DFT results

PBEsol run on ZrCuAl (P-6m2) finished: calculated band gap E_g = 0.00 eV
HSE12s run on AuCuI4RbTl (C2, monoclinic), uniaxial [100] strain of -0.5% (remark: doubtful: the k-points may have missed a band edge, or a crossing of bands) finished: calculated band gap E_g = 3.85 eV
HSE06 run on Ca2Mg3Y (P4/mmm, tetragonal) finished: calculated band gap E_g = 0.00 eV
HSE06 run on MoNi2Ru (I4/mmm, tetragonal) finished: calculated band gap E_g = 0.00 eV
HSE06 run on NbNi2 (Immm), +1.2% biaxial strain in the (001) plane finished: calculated band gap E_g = 0.00 eV
RS-DDH run on I6MgRbSb (P312, trigonal), at a pressure of 8 GPa finished: calculated band gap E_g = 3.03 eV
HISS+SOC run on ScHfRuPt (F-43m) finished: calculated band gap E_g = 0.00 eV
r²SCAN run on ordered Cd0.25Mg0.75O (P-4m2, tetragonal) finished: calculated band gap E_g = 2.26 eV
HSE06 run on NaO4RbSe (I-4, tetragonal) finished: calculated band gap E_g = 5.78 eV
HISS run on HfLa2N2O4Zr (C2, monoclinic) finished: calculated band gap E_g = 3.98 eV
PBEsol+D3(BJ) run on ordered InP0.8Sb0.2 (Cm, monoclinic) finished: calculated band gap E_g = 0.00 eV
AK13 run on 1T-SnSe2 (P-3m1), +2% uniaxial strain along [0001] finished: calculated band gap E_g = 1.39 eV [expt.: unstrained SnSe2 (1T layered hexagonal (trigonal), P-3m1): band gap 1.0 eV (optical absorption)]
r²SCAN run on MgMoN2 (P63/mmc), +0.8% uniaxial strain along [11-20] finished: calculated band gap E_g = 0.80 eV
GW (G0W0@r2SCAN) run on Mg4TeSe3 (P63mc) finished: calculated band gap E_g = 4.04 eV
mBJ run on In2S5Sn (P1, triclinic) finished: calculated band gap E_g = 2.44 eV
TASK run on Ga2AlB2P5 (R3m), on the lattice of Ga2AlB2As5 finished: calculated band gap E_g = 1.18 eV
DD-PBE0 run on F6HgMgNa2 (R3, rhombohedral) finished: calculated band gap E_g = 8.13 eV
HSE06 run on AlCuIrMg (F-43m, cubic) finished: calculated band gap E_g = 0.00 eV
GW (G0W0@r2SCAN) run on CaF6Pb (Fm-3m, cubic), at a pressure of 6 GPa finished: calculated band gap E_g = 8.08 eV
HSE06 run on Ba2IO6Tl (R3, rhombohedral), at the lattice parameters of Sr2TlIO6 finished: calculated band gap E_g = 2.46 eV
HSE06 run on hexagonal MoTe2, -3% equibiaxial strain in (0001) finished: calculated band gap E_g = 1.11 eV [expt.: unstrained MoTe2 (P63/mmc): band gap 1.0 eV (single crystal, resistivity versus temperature)]
GFN1-xTB (tight binding) run on Ag2CdI4 (P-42m, tetragonal) finished: calculated band gap E_g = 2.44 eV
HSE06 run on Ag2Bi2O2SSe (P4mm, tetragonal) finished: calculated band gap E_g = 1.22 eV
MS2 run on AlGa2P3 (I-4m2, tetragonal) finished: calculated band gap E_g = 1.93 eV